Simulation summary

* C49 TiSi2 (Cmcm): PBE volume 14.4 Å³ per atom [measured: TiSi2 (Fddd): volume 14.14 Å³/atom (diffraction)]
* CuCoAl (Pmmm), with the lattice vectors of CuRhAl: PBE net moment 0.00 μB per atom
* GeSi2 (Cm), +0.75% biaxial strain in the (001) plane: GFN1-xTB (tight binding) calculated smallest direct gap 0.450 eV
* Pb3ZrTi2O9 (Pm), (010) plane strained biaxially by +3%: PBEsol longest distance from Ti to its first shell of neighbours 2.339 Å
* α-BeSO4, uniaxial strain ∥ [110]: -2%: PBE+D3(BJ) volume 11.4 Å³ per atom [measured: unstrained BeSO4 (I-4): volume 11.59 Å³/atom (diffraction)]
* PtPbSTe (R3m): HSE06 calculated band gap 0.00 eV
* ScGa2AlO6 (Cm): MACE-MPA-0+D3(BJ) (machine-learned potential) (remark: without LO-TO splitting) top optical phonon 737 cm⁻¹
* MgHg2PAs (P3m1): LDA bulk modulus 71 GPa
* KBa4Sb3O (I4/mcm): r2SCAN+D3(BJ)-ATM calculated smallest direct gap 1.359 eV
* ReSSe (P-3m1): rev-vdW-DF2 density of states within about 0.2 eV of the Fermi level 0.627 states/eV per atom
* Sn2SSe, 2D slab: HSE06 (remark: doubtful: the k-points may have missed a band edge, or a crossing of bands) electron affinity 2.93 eV
* VTaCSi (R3m): vdW-DF calculated band gap 0.00 eV